We ran r2SCAN+U on SrPbV2O8 in No. 15 and found that its net magnetization is 0.00 μB per atom. We ran HSE06 on CaCu2O4 in P42/mmc and found that its computed band-gap energy is 2.07 eV. We ran r²SCAN on LiCu2NbS4 in No. 144 and found that its net magnetization is 0.00 μB per atom. When Fe6Ge2P in P-62m is calculated with r²SCAN, the ΔE_f is -0.11 eV atom⁻¹. When Ba3SiTe5 in No. 130 is calculated with SCAN, the computed band-gap energy is 1.09 eV. When Sr3GaO in No. 74 is calculated with r²SCAN, the net magnetization is 0.00 μB per atom. We ran r²SCAN on K3TaF8 in No. 186 and found that its mean atomic volume is 15.2 Å^3/atom. In experiments on it, the volume is 15.53 Å³/atom (298 K, diffraction). When Sr2FeScO5 in No. 26 is calculated with r2SCAN+U, the largest atomic magnetic moment is 3.70 μ_B, the μ_0M is 0.00 T and the min(E_non-FM) − E_FM is -118.5 meV per magnetic atom. When neutral V_{O} in CaPb3Ru4O14 in No. 166 (in the oxygen-rich limit) is calculated with r²SCAN, the formation energy is -0.02 eV. We ran r²SCAN on the (001) facet of TiTa3Si2 in No. 11 and found that its E_surf is 2.62 J/m2. When the (110) facet of Sr4CdSn11O16 in No. 1 is calculated with r²SCAN, the E_surf is 0.46 J/m2. We ran r²SCAN on the (40-41) facet of Zr15WO9N16 in No. 146 and found that its E_surf is 1.32 J/m2. When the (101) facet of Ni2B in No. 140 is calculated with the study of adsorption in the RPA (on RPBE's orbitals and structures), the E_top − E_other for CO (RPA, most favorable other site) is -0.26 eV. When ordered ScSiTe1.5S1.5 in No. 1 is calculated with r2SCAN+rVV10, the mean atomic volume is 26.4 Å^3/atom. When the (110) facet of TiW2MnFe5Al3 in No. 119 (without spin polarization) is calculated with r²SCAN (remark: may be polar), the E_surf is 3.84 J/m2. When TlNbO3 in Fd-3m is calculated with r²SCAN, the ΔE_f is -2.33 eV atom⁻¹. We ran DD-RSH-CAM with spin-orbit coupling on AgBiS2 in No. 152 and found that its computed E_g^dir − E_g (DD-RSH-CAM) is 0.47 eV. We ran HSE06+D3 on HgGa2S4 in No. 82 and found that its computed band-gap energy is 2.79 eV. In experiments on it, the band gap is 2.79 eV (300 K, data interpreted as indirect gap, unpolarized, optical measurements). We ran r²SCAN on the (001) facet of orthorhombic Cr2B and found that its E_surf is 3.48 J/m2. We ran r2SCAN+rVV10 on Ta14W6AsS39 in No. 6 and found that its crystallographic density D_x is 7.19 g/cm³, its energy relative to competing phases is 30 meV per atom, its E_coh is 5.92 eV atom⁻¹ and its electronic density of states at the Fermi level N(E_F) is 0.27 per eV per atom. When the (111) surface of Hf2ZrTi2Os5Ir5Al5 in P4mm is calculated with r²SCAN, the E_surf is 2.48 J/m2. When BeAlGeN3 in No. 36 is calculated with r²SCAN, the ΔE_f is -1.01 eV atom⁻¹. When α-NaAlO2 in No. 166 is calculated with r²SCAN, the bulk elastic modulus is 150 GPa. We ran r²SCAN on BaZnGe in No. 187 and found that its G-modulus is 32 GPa and its Young's modulus of elasticity is 78 GPa. We ran r²SCAN on AlTh2GeTe2 in No. 71 and found that its mean atomic volume is 27.6 Å^3/atom. When the (120) facet of LiZn3GaO5 in No. 33 is calculated with r²SCAN, the VBM depth below vacuum is 5.77 eV. We ran r2SCANh on Pb15PtZr4Ti12O48 in No. 8 and found that its mean atomic volume is 13.4 Å^3/atom. We ran the study of a defect (r2SCAN, against HSE06's band edges) on Ag_{i} in ordered inverse spinel Mg2TiO4 and found that its defect formation enthalpy at mid-gap E_F under the growth conditions most favourable to the defect is 3.59 eV and its mid-gap formation enthalpy ΔH_f of the Ag interstitial (Δμ_Ag = 0 relative to the element) is 3.59 eV. When BaAg2SiTe4 in No. 121 is calculated with r²SCAN, the net magnetization is 0.00 μB per atom. When the (10-12) facet of CuTcO4 in No. 152 is calculated with r2SCAN+U+rVV10 (remark: perhaps lowered by a distortion), the E_surf is 0.35 J/m2. We ran r²SCAN on CsCeZnS3 in No. 63 and found that its ΔE_f is -1.76 eV atom⁻¹. We ran r2SCAN+U+rVV10 on the (1-10) surface of alpha-Cu3V2O8 in P-1 and found that its E_surf is 0.77 J/m2.